At the DFT (PBEsol) level, the (10-10) surface of Rh3Sn (P63/mmc) (14.5 Å film) shows an E_vac − E_F of 4.71 eV.
According to PBEsol+D3, neutral v_Al in GaAlP2 (P3m1) (36-atom supercell) (remark: doubtful: the moment doesn't fit the electron count, so bands are partly filled on this k-mesh) has a net spin magnetisation per cell of 1.2 μB and a maximum local spin moment of 0.216 μB.
At the r2SCAN meta-GGA level, La2Ni3ZnSi4 (P-4m2) shows an electronic density of states near the Fermi level (within about 0.4 eV) of 0.407 states/eV per atom.
At the PET-OMat-S (machine-learned potential) level, Rh3Ga2S2 (R-3m) shows an isotropic shear modulus μ (Hill approximation) of 69.73 GPa, a Hill-averaged Young's modulus of 174.9 GPa, a C11 of 233.6 GPa, a C12 of 73.77 GPa, a C13 of 67.66 GPa and a C33 of 187.2 GPa.
At the r2SCAN meta-GGA level, Ba3LaO4 (C2/m) shows a minimum distance between any two atoms of 2.500 Å.
At the HSE06 hybrid DFT level, the KTlCl4(001) surface (I4_1/a) (7.5 Å slab) shows a specific surface energy of 0.06 J/m2.
According to r2SCAN meta-GGA, the (001) surface of W3GaAl3Ge2 (C2) (20.0 Å film) has an electronic density of states near the Fermi level (within about 0.2 eV) of 0.384 states/eV per atom.
According to HSE06 hybrid DFT, Cs2PdTeSe (Pmc2_1) has an E_form of -1.00 eV atom⁻¹.
At the r2SCAN meta-GGA level, Zr_Mo in MoB (molybdenum monoboride) (C2/c) (1 of 14 replaced) shows an electronic density of states near the Fermi level (within about 0.4 eV) of 0.403 states/eV per atom.
According to r2SCAN meta-GGA, Fe_Ga in Mn3GaN (manganese gallium nitride) (Pm-3m) (1 of 7 replaced) has an electronic density of states near the Fermi level (within about 0.4 eV) of 0.648 states/eV per atom, a spin polarisation in the vicinity of the Fermi level of -26.35 %, a net spin magnetisation per cell of 62.64 μB and a maximum local spin moment of 2.946 μB.
According to HSE12, the Pt6Ag5(100) surface (C2/m) (22.1 Å slab) (remark: doubtful: it includes the strain energy of another functional's geometry) has a specific surface energy of 1.71 J/m2.
At the M08-SO level, Se_Te in TeO2 (tellurium(IV) oxide) (C2/c) (1 of 8 replaced) shows a calculated widest band gap in the vicinity of the Fermi level of 6.621 eV and a calculated energy gap between occupied and unoccupied states of 6.621 eV. In the lab, undoped TeO2 (P41212) shows a band gap of 3.58 eV (powder, 295 K, diffuse reflectance).
According to DFT (PBEsol), a thin film exposing the (001) face of Mg2ZnO3 (~13 Å thick ({100} of the parent cubic lattice)) has an IP of 5.08 eV.
At the MGGAC level, the WPt2Ni(100) surface (I4/mmm) (5.7 Å slab) shows an E_vac − E_F of 5.32 eV.
At the M06-SX level, Cs2SnCl4I2 (I4/mmm) shows a calculated energy gap of 2.85 eV.
At the DFT-LDA level, Cr_Rh in CsCl-type RhIn (1 of 16 replaced) shows an electronic density of states near the Fermi level (within about 0.4 eV) of 0.534 states/eV per atom, a spin polarisation in the vicinity of the Fermi level of -1.36 %, a net spin magnetisation per cell of 2.467 μB and a maximum local spin moment of 3.004 μB.